DFT results

[SCAN] V₆RuPd (Pm-3): density of states within about 0.2 eV of the Fermi level = 0.711 states/eV per atom
[PET-OMat-S (machine-learned potential)] Sc₄AgAl₃ (I4/mmm) (remark: doubtful: it relaxed to a cell whose proportions differ from the given one's by over 8%): volume = 19.8 Å³ per atom
[r2SCAN] NiPd₅In₂Sn₄ (Immm): calculated band gap = 0.00 eV
[HSE06] Sc3In2AgSe8 (R3m): density = 5.089 g/cm³, mean distance to the nearest neighbour = 2.628 Å, lattice constant a = 7.966 Å, lattice constant c = 19.67 Å, mean distance from the In site to its first shell of neighbours = 2.709 Å
[PET-OMat-S (machine-learned potential)] TiPt (Cmcm): volume = 16.0 Å³ per atom; vs observed: TiPt (Pm-3m): volume = 16.26 Å³/atom (diffraction)
[rVV10] HfPt₂Se₅Te (P3m1): elastic constant C33 = 34.58 GPa, elastic constant C44 = 16.48 GPa, Poisson's ratio (Hill average) = 0.257
[LDA] VAu (P4/nmm): density of states within about 0.2 eV of the Fermi level = 1.284 states/eV per atom, mean Fermi velocity = 2.355 10⁵ m/s, largest spin moment on one atom = 0.000 μB
[r2SCAN] stannite-type Cu₂ZnSiS₄ (remark: without LO-TO splitting): highest zone-center phonon = 501 cm⁻¹